DFT results

| formula | symmetry | lab value | functional | remark | energy of formation [eV/atom] |
|---|---|---|---|---|---|
| WO3 | P63/mcm | WO3 (P21/c): formation enthalpy = -842.9 kJ/mol | AM05 | doubtful: it includes the strain energy of another functional's geometry | -2.16 |
| CrB-type PtNd | - | PtNd (phase not stated): formation enthalpy = -208.8 kJ/mol (298 K, high temperature calorimetry) | DFT (PBEsol) | - | -1.04 |
| AlYGeO5 | #55 | - | DFT-LDA | doubtful: it includes the strain energy of another functional's geometry | -3.18 |
| FeZrP | #62 | - | DFT-LDA | - | -1.27 |
| W3V2Nb3 | #65 | - | MACE-MPA-0 (machine-learned potential) | - | -0.04 |
| Zn8Te3Se5 | Cm | - | PBEsol+D3 | doubtful: it includes the strain energy of another functional's geometry | -0.40 |
| AlKS2 | #15 | - | SCAN | doubtful: it includes the strain energy of another functional's geometry | -1.51 |
| IrY3O7 | #63 | - | HSE06 hybrid DFT | doubtful: it includes the strain energy of another functional's geometry | -2.77 |
| ZnNaKO2 | #15 | - | MACE-MPA-0 (machine-learned potential) | - | -1.47 |
| V2Sc | #139 | - | r2SCAN meta-GGA | - | 0.11 |
| magnesium metavanadate (MgV2O6) | #12 | formation enthalpy = -2200.5 kJ/mol (298 K) | mBEEF | - | -2.68 |
| Mn3Ru2CoAs3 | Amm2 | - | r2SCAN meta-GGA | - | -0.36 |
| Sr5S4Se | #12 | - | r2SCAN+D3(BJ)-ATM | - | -2.53 |
| ZnHg3MgTe5 | #160 | - | HSE06 hybrid DFT | - | -0.49 |
| Sn2Pb2S3Se | #166 | - | r2SCAN meta-GGA | - | -0.55 |
| Sn2FeZr6 | #189 | - | r2SCAN meta-GGA | - | -0.38 |